Crystal; Symmetry; System; expt.; Method; Remark; Result
Ce1 P2 S7 Tl2; P2_1/c, #14; -; -; r2SCAN; -; cohesive energy 3.87 eV per atom
Al5 Co2; P6_3/mmc, #194; -; a = 7.671, c = 7.608 Å (Al5 Co2 type); optB86b-vdW; -; "lattice constant a 7.645 Å; lattice constant c 7.556 Å"
trigonal Te; -; -; volume 33.94 Å³/atom (diffraction); PBE+D3; -; volume 32.0 Å³ per atom
T′-phase Nd2CuO4; -; -; -; r2SCAN+rVV10; "the highest of several in any direction; with HSE06's ε∞"; LO phonon at Γ 630 cm⁻¹
rhombohedral Zn2GeO4; -; -; -; r2SCAN; -; cohesive energy 4.31 eV per atom
C15 HfV2; Fd-3m; -; bulk modulus 117 GPa (sound velocity); optB88-vdW; -; bulk modulus 150 GPa
pyrite-type NiSe2; -; -; volume 17.65 Å³/atom (diffraction); r2SCAN-L; -; volume 17.6 Å³ per atom
B1 RbCl; -; -; shear modulus 7.8 GPa, Young's modulus 21 GPa (cubic, polycrystal, 293 K), Poisson's ratio 0.298 (NaCl structure, polycrystal, 298 K, Voigt-Reuss-Hill average of single-crystal constants, from single-crystal elastic constants), C11 36.3 GPa (rock salt, single crystal), C12 6.153 GPa (NaCl type, single crystal, 298 K, adiabatic); vdW-DF2; -; "isotropic shear modulus 8.58 GPa; isotropic Young's modulus 22.1 GPa; isotropic Poisson's ratio 0.288; elastic constant C11 42.8 GPa; elastic constant C12 4.6 GPa; elastic constant C13 4.6 GPa"
NaCl-type TmAs; -; -; volume 23.28 Å³/atom (diffraction); PBE0; -; volume 23.4 Å³ per atom
Al4 B14 Ba6 O33; P-1, #2; -; -; r2SCAN+rVV10; -; calculated least direct gap 5.11 eV
NaCl-type YbTe; -; -; zone-centre TO phonon 98 cm⁻¹ (IR); rVV10; without LO-TO splitting; highest zone-center phonon 113 cm⁻¹
Fe2 Ta1; P6_3/mmc, #194; -; -; BEEF-vdW; -; magnetic moment 0.35 μB per atom
FeSi-type OsSi; -; at the r²SCAN equilibrium geometry; band gap 0.34 eV (cubic); G₀W₀@r2SCAN, plus r2SCAN's shift by spin-orbit coupling; -; calculated least direct gap 0.53 eV
rock-salt TmTe; Fm-3m, #225; valence configuration includes 4f; zone-centre TO phonon 115 cm⁻¹ (IR reflectivity); PBE+U; -; TO phonon at Γ 100 cm⁻¹
BaMn2P2; I4/mmm; -; -; HSE06; -; bulk modulus 52 GPa
defect chalcopyrite ZnGa2Se4; -; -; -; HSE06; -; formation energy -0.78 eV per atom
Pd2TiIn; Fm-3m; -; -; r2SCAN+D4; -; spin moment of Ti 0.00 μB
HoCoO3; Pnma; -; -; revPBE; -; formation energy -2.13 eV per atom
full-Heusler Ru2HfSn; -; -; -; rVV10; -; volume 17.1 Å³ per atom
rock-salt EuS; -; -; -; r2SCAN0; -; calculated least direct gap 1.97 eV
Ca1 O6 Ta2; Pnma, #62; at the r²SCAN equilibrium geometry; -; r2SCAN with spin-orbit coupling, by independent particles and with the shift to HSE06's gap, at long wavelengths; -; "refractive index 2.07; birefringence 0.0796"
cubic SrF2; Fm-3m; on the r2SCAN structure; refractive index 1.438 (at 589 nm, 298 K); r2SCAN with independent particles and r2SCAN's gap, at long wavelengths; -; "refractive index 1.49; birefringence 0.000"
Ag2 K1 S4 Sb1; I-42m, #121; -; a = 6.886, c = 8.438 Å (crystal structure determination); HSE06; -; "lattice constant a 6.811 Å; lattice constant c 9.025 Å"
rock-salt PbSe; Fm-3m; -; bulk modulus 47.7 GPa (cubic, from single-crystal elastic constants); vdW-DF2; -; bulk modulus 40 GPa
scheelite-type HfGeO4; -; -; bulk modulus 242 GPa; PBE+D3; -; bulk modulus 219 GPa
Bi2 Ge3 O9; P6_3/m, #176; -; -; r2SCAN+D3; -; "isotropic shear modulus 36.3 GPa; isotropic Young's modulus 89.3 GPa; isotropic Poisson's ratio 0.232; elastic constant C11 117 GPa; elastic constant C12 20.4 GPa; elastic constant C13 35.4 GPa"
1T-TiTe2; P-3m1, #164; -; a = 3.79, c = 6.45 Å (CdI2 type); PBEsol; -; "lattice constant a 3.695 Å; lattice constant c 6.444 Å"
Ba1 Ga2 Ge2 O8; P2_1/c, #14; -; static permittivity 7 (P21/a, ceramic, at ~13 GHz, 98% dense); BLYP; -; static dielectric constant 8.1
CsGeI3; R3m; -; -; PBE+D3; -; formation energy -0.86 eV per atom
Au1 La1 Sb2; P4/nmm, #129; -; volume 25.66 Å³/atom (diffraction); BEEF-vdW; -; volume 27.1 Å³ per atom
C15 HfZn2; Fd-3m, #227; -; -; PBE; -; magnetic moment 0.25 μB per atom
La2 S3; Pnma, #62; -; La2 S3 (γ, Th3P4-defect structure, I-43d): optical gap 2.9 eV; HSE06; -; calculated least direct gap 1.74 eV